When ordered HgSe0.75Te0.25 (space group No. 160) ((11-20) biaxial strain, ε = +1.2%) is calculated with SCAN, the computed band gap is 0.00 eV. We ran r2SCAN+SOC on Ga3In2N3Sb2 (space group No. 160) and found that its computed band gap is 0.00 eV. We ran DD-r2SCANH+SOC on BiInK2IBr5 (space group No. 1) and found that its computed band gap is 1.41 eV. We ran r2SCAN on ZnHg2MgSe4 (space group No. 160) and found that its computed band gap is 0.45 eV. Experimentally, MgGeN2 (Pna21) has a band gap of 4.28 eV (film, optical transmittance). We ran HSE06 on MgGeN2 (space group No. 160) ((10-10)-plane biaxial strain: +3%, cell clamped out of plane) and found that its computed band gap is 1.10 eV. We ran HLE16 on InK4I3Br2 (space group No. 12) and found that its computed band gap is 3.79 eV. When In0.5Al0.5N (alloy, wurtzite, P63mc) is measured, the optical gap is 2.56 eV (film, sputtered on sapphire, degenerate n-type 10^20-10^21 cm-3, Burstein-Moss shifted). When ordered In0.5Al0.5N (space group No. 156) is calculated with DD-PBE0, the computed band gap is 2.08 eV. We ran PBEsol on Rh9VTi2 (space group No. 164) and found that its computed band gap is 0.00 eV. We ran HSE06 on WTe3Se8 (space group No. 166) and found that its computed band gap is 0.00 eV. We ran r2SCAN on MoInO4F (space group No. 12) (under an applied pressure of 1.5 GPa) and found that its computed band gap is 4.41 eV. We ran PBEsol+SOC on AgPdMg2 (space group No. 123) and found that its computed band gap is 0.00 eV. When AuAgSe2 (space group No. 12) (cell parameters taken from AgAuS2) is calculated with PBEsol, the computed band gap is 0.00 eV. When Al2GaBN4 (space group No. 121) (under an applied pressure of 6 GPa) is calculated with r2SCAN, the computed band gap is 3.68 eV. We ran r2SCAN+D3(BJ) on BSe (space group R-3m) (at 1.5 GPa) and found that its computed band gap is 1.87 eV. When GaAu2Sr (space group No. 12) (cell parameters taken from SrCu2Ga) is calculated with PBEsol, the computed band gap is 0.00 eV. When TaLaBa2O6 (space group No. 148) is calculated with BLYP, the computed band gap is 3.68 eV. We ran HSEsol+SOC on Al3In4P4Sb3 (space group No. 160) and found that its computed band gap is 0.00 eV. We ran HSE06 on AgBaSO (space group No. 47) and found that its computed band gap is 0.00 eV. When Ru3Zn (space group P-6m2) (+1% biaxial strain in the (10-10) plane) is calculated with r2SCAN+SOC, the computed band gap is 0.00 eV. We ran LAK on Al3NPAs (space group No. 44) (+1% [010] uniaxial strain) and found that its computed band gap is 1.09 eV. We ran HSE06 on Ga5NSb4 (space group No. 8) and found that its computed band gap is 0.00 eV. When Al2Cu2SeS3 (space group No. 5) is calculated with HSE06, the computed band gap is 2.86 eV. When Mg3SnTe4 (space group P4/mmm) is calculated with HSE12s, the computed band gap is 0.00 eV. When Al2InB2As5 (space group No. 160) is calculated with r2SCAN+D3(BJ), the computed band gap is 0.00 eV. In the lab, Li2CdSnS4 (orthorhombic, Pmn21) shows a band gap of 3.26 eV. We ran HSE06 on Li2CdSnS4 (space group I-42m) and found that its computed band gap is 3.05 eV. We ran HSE06 on LaScSe2 (space group R-3m) and found that its computed band gap is 0.00 eV. We ran MGGAC on Pb3Hf2O7 (space group I4/mmm) (on the lattice of Ba3Hf2O7) and found that its computed band gap is 2.41 eV. When LaBa5 (space group No. 123) is calculated with HSE06 (remark: doubtful: it relaxed to a cell whose proportions differ from the given one's by over 8%), the computed band gap is 0.00 eV. When Mg2Cd2S3Se (space group No. 25) (under an applied pressure of 2 GPa) is calculated with sX-LDA, the computed band gap is 2.44 eV. We ran r2SCAN+SOC on Ga2Sc3YN6 (space group No. 10) (cell parameters taken from YSc3In2N6) and found that its computed band gap is 0.81 eV. We ran HSE06 on Zn2MgSSeTe (space group No. 1) and found that its computed band gap is 2.26 eV. When CuIrWMo (space group No. 22) is calculated with vdW-DF-C09, the computed band gap is 0.00 eV.